Calculated properties

aluminium arsenide, (110) in-plane biaxial strain of -0.8% | HSE06@PBE | calculated lowest direct band-gap energy E_dir 2.847 eV; vs experiment: unstrained AlAs (F-43m): smallest direct gap 2.9 eV (300 K)
A15 Ti₃Hg | DFT (PBEsol) (remark: without LO-TO splitting) | ω_max(Γ) 327 1/cm
InGaP₂ (#123) | DFT (PBEsol) | formation energy from the elements 0.01 eV/atom
Cs₃KCl₄ (#221) | DFT (PBEsol) | electron effective mass m* 0.43 mₑ
ZnCd₃Se₄ (#8) | DFT (PBEsol) | electron effective mass m* 0.06 mₑ
rock-salt lead monoselenide, +2.25% (001) biaxial strain, out-of-plane dimension fixed | DFT-LDA | calculated lowest direct band-gap energy E_dir 0.277 eV; vs experiment: unstrained PbSe (rocksalt, Fm-3m): smallest direct gap 0.29 eV (300 K)
cubic dimagnesium germanide | HSE06 hybrid DFT | calculated VBM–CBM gap 0.52 eV; vs experiment: band gap 0.57 eV (0 K, indirect)
D022 titanium trialuminide | r2SCAN meta-GGA | K_0 115 GPa; vs experiment: bulk modulus 97 GPa (ultrasonic pulse echo)